DFT results

* ScCsSe$_2$ (#15): DFT (PBEsol) mean electronic dielectric constant ε$_∞$ 4.144, long-wavelength index of refraction (isotropic average) 2.036, frequency of the lowest Γ-point optical mode (negative values denote imaginary frequencies) 12.12 cm⁻¹
* Si (elemental silicon): LC-ωPBE strong-absorption onset (α = 10 μm⁻¹) 7.987 eV, reflectance at 589 nm 18.29 %, refractive index at 589 nm 2.494, Im(ñ) at 589 nm 0.000, refractive index at 193 nm 3.174, Im(ñ) at 193 nm 0.000 [experiment: refractive index = 3.419 (diamond cubic, at 10000 nm, 300 K, FTS transmittance)]
* Ga$_2$Co$_3$Mn (#164): DFT (PBEsol) net magnetization 0.7 μB/atom
* MnPt10 (C2/m): DFT (r2SCAN) (remark: doubtful: it includes the strain energy of another functional's geometry) formation enthalpy -0.2 eV atom⁻¹
* Pb$_2$FeTaO$_6$ (lead ferrotantalate) (#25): DFT (PBEsol) (remark: not the ground state) mean atomic volume 13 Å^3/atom
* Al$_6$CuRu$_2$ (#15): DFT (r2SCAN) calculated energy band gap 0.0 eV
* Hf$_3$ScC$_2$Te$_2$ (#156): rMS-RPBEl calculated energy band gap 0.0 eV
* Cu$_2$SrO$_2$ (#141): GW (G₀W₀@r2SCAN) calculated min. direct gap 2.704 eV [experiment: band gap = 3.2 eV (p-type)]
* CuCs$_5$O$_2$Te (#123): DFT (PBEsol) elastic stiffness coefficient c$_{33}$ 37.99 GPa, elastic stiffness coefficient c$_{44}$ 4.56 GPa, Poisson's ratio (Hill) 0.340, longitudinal wave speed c$_L$ in a polycrystal 2.582 km s⁻¹, aggregate shear-wave velocity V$_S$ 1.272 km s⁻¹, Θ$_D$ (elastic) 128.2 K
* CaBa$_2$Sb$_2$ (#164): DFT (LDA) frequency of the lowest Γ-point optical mode (negative values denote imaginary frequencies) 57.44 cm⁻¹
* IrSbTe (#198), biaxial ε$_∥$ = +2%, (111) plane: DFT (r2SCAN) direction-averaged hole mass m$_h$ (harmonic mean) 0.287 m_0, half-trace of the in-plane stress tensor (compression negative) 4.740 GPa
* C$_2$H$_7$NS (#9): r2SCAN+D3(BJ) direction-averaged hole mass m$_h$ (harmonic mean) 1.325 m_0
* ReMoNb$_2$Se$_8$ (#156), biaxial ε$_∥$ = -1%, (0001) plane: MN12-SX calculated energy band gap 0.0 eV
* Ag2CdSiS2Se2 (C2), +1.6% biaxial strain in the (001) plane: r2SCANh calculated energy band gap 1.7 eV
* SnGe2Si2 (Imm2), +4.5% uniaxial strain along [100], other dimensions held: GFN1-xTB (tight binding) strain energy 16.90 meV atom⁻¹, tension-positive uniaxial stress 4.555 GPa
* zircon-type LuPO4 (I41/amd): DD-PBE0 calculated min. direct gap 9.244 eV, median optical transition energy 14.89 eV [experiment: optical gap = 8.6 eV (host exciton creation energy)]
* FeV$_3$Nb$_2$ (#166), (0001) plane strained biaxially by +1.6%, remaining dimensions unchanged: DFT (r2SCAN) (remark: doubtful: the average over energy may be far from the value at the Fermi level itself, and can even change the other way) DOS near E$_F$ (about ±0.2 eV) 0.847 states/eV per atom
* SnSb$_2$O$_6$ (#15): DFT (r2SCAN) mean atomic volume 13 Å^3/atom
* ZrSc$_2$Sr$_3$O$_9$ (#164): vdW-DF2 (remark: doubtful: it includes the strain energy of another functional's geometry) formation enthalpy -3.4 eV atom⁻¹
* Pt$_5$V$_3$ (#65): SevenNet-0 (machine-learned potential) G$_{VRH}$ 59.54 GPa, VRH Young's modulus 165.3 GPa, highest Γ-point phonon frequency of the simulation cell 210.6 cm⁻¹, Poisson's ratio (Hill) 0.388, longitudinal wave speed c$_L$ in a polycrystal 4.510 km s⁻¹, aggregate shear-wave velocity V$_S$ 1.930 km s⁻¹
* SnBr$_2$ (tin dibromide) (#62): r2SCAN+rVV10 mean atomic volume 31 Å^3/atom
* InScY$_2$Na$_4$S$_8$ (#12): DFT (PBEsol) mean atomic volume 21 Å^3/atom
* Ga$_7$P$_5$Sb$_2$ (#160): SevenNet-l3i5 (machine-learned potential) elastic stiffness coefficient c$_{44}$ 28.86 GPa, Poisson's ratio (Hill) 0.284, empirically estimated Vickers hardness 4.775 GPa, longitudinal wave speed c$_L$ in a polycrystal 4.803 km s⁻¹, aggregate shear-wave velocity V$_S$ 2.638 km s⁻¹, Θ$_D$ (elastic) 307.2 K
* TiZrHfSe$_6$ (#8): r2SCAN+rVV10 lattice constant a 19.23 Å, unit-cell edge length b 3.704 Å, unit-cell edge length c 6.153 Å, ρ 5.995 g cm⁻³, nearest-neighbor distance averaged over all atoms 2.614 Å, β angle of the conventional unit cell 90.06 degrees
* FePt2Ni6 (C2/m): EAM (force field) bulk modulus B 183 GPa
* Sm$_3$LaN$_4$ (#221), -3.6% strain along the [110] axis, no transverse cell relaxation: DFT (r2SCAN) spin polarisation in the vicinity of the Fermi level 97.82 %, maximum atom-resolved spin moment 5.045 μB, strain energy 17.36 meV atom⁻¹, tension-positive uniaxial stress -9.547 GPa
* Ba4Mg8SnBiAs6 (I-42m): DFT (r2SCAN) mean atomic volume 27 Å^3/atom
* ordered In$_2$Se$_{0.5}$S$_{0.5}$ (#166): hybrid DFT (HSE06) calculated energy band gap 0.0 eV
* SnIn$_4$S$_4$ (#205): BEEF-vdW direction-averaged hole mass m$_h$ (harmonic mean) 0.513 m_0
* Sc$_3$SiCP$_2$N (#6): hybrid DFT (HSE06) (remark: doubtful: it includes the strain energy of another functional's geometry) formation enthalpy -1.0 eV atom⁻¹
* Ga$_3$Pd$_2$ (#194), fixed Pd$_2$Sn$_3$ cell: optB88-vdW (remark: doubtful) DOS near E$_F$ (about ±0.2 eV) 0.483 states/eV per atom
* CSe$_2$ (carbon diselenide) (#136): rVV10 mean atomic volume 29 Å^3/atom